Simulation summary

HSE06 hybrid DFT run on Ga4Bi3Sb in I4mm, no. 107, on the lattice of In4Bi3Sb finished: elastic constant C11 = 24.66 GPa, elastic constant C12 = 30.26 GPa, elastic constant C13 = 9.58 GPa, elastic constant C33 = 7.11 GPa, elastic constant C44 = -15.14 GPa
vdW-DF-C09 run on MoIrNi in P21/m finished: volume = 13.3 Å^3/atom
vdW-DF-cx run on In3S4 in Cmmm, no. 65, -1% uniaxial strain along [010] finished: volume = 22.8 Å^3/atom; vs expt.: unstrained In3S4 (Fd-3m): volume 22.02 Å³/atom (diffraction)
GGA-PBEsol run on Ta4NbGa3 in I4/mmm finished: power reflection coefficient at 589 nm = 56.98 %, optical constant n at 589 nm = 3.441, optical constant n at 193 nm = 1.806, extinction coefficient k at 193 nm = 2.501
PBEsol+DMFT run on La3LuCo4Sn2 in Amm2, at 4.5 GPa finished: maximum dynamically screened moment of a d shell in the paramagnetic state = 0.391 μB, maximum short-time (τ = 0) d-shell moment = 1.457 μB, ratio of the quasiparticle effective mass to the band mass = 1.546
SG4 run on ordered Cd0.2Hg0.8Se0.4Te0.6 in I-4m2, no. 119 finished: formation energy per atom = -0.18 eV atom⁻¹
r2SCAN meta-GGA run on WTa2S2Se2Te2 in P3m1, no. 156 finished: density of states within about 0.4 eV of the Fermi energy = 0.556 states/eV per atom
GGA-PBEsol run on TiSiC2 in P63mc, no. 186 finished: formation energy per atom = -0.10 eV atom⁻¹
r²SCAN+SOC run on Ta6PtAl in Pm-3, no. 200 finished: theoretical energy band gap = 0.00 eV
r2SCAN meta-GGA run on Sr2ScBiSn2O9 in Cmmm finished: strong-absorption onset (α = 10 μm⁻¹) = 3.330 eV, power reflection coefficient at 589 nm = 16.11 %, optical constant n at 589 nm = 2.341, extinction coefficient k at 589 nm = 0.000, optical constant n at 193 nm = 1.896, extinction coefficient k at 193 nm = 0.664
r2SCAN meta-GGA run on CoCu3Ni4 in P4/mmm, no. 123, on the lattice of CoPt3Ni4 finished: density of states within about 0.2 eV of the Fermi energy = 0.984 states/eV per atom, spin polarization P close to the Fermi level = -65.65 %, largest local spin magnetic moment μ_spin = 2.121 μB
r²SCAN+rVV10 run on NbSnPtTe6 in R3, -1% biaxial strain in the (0001) plane finished: density of states within about 0.2 eV of the Fermi energy = 0.480 states/eV per atom, energy relative to the unstrained structure = 1.606 meV per atom, mean in-plane normal stress in the tension-positive convention = -0.780 GPa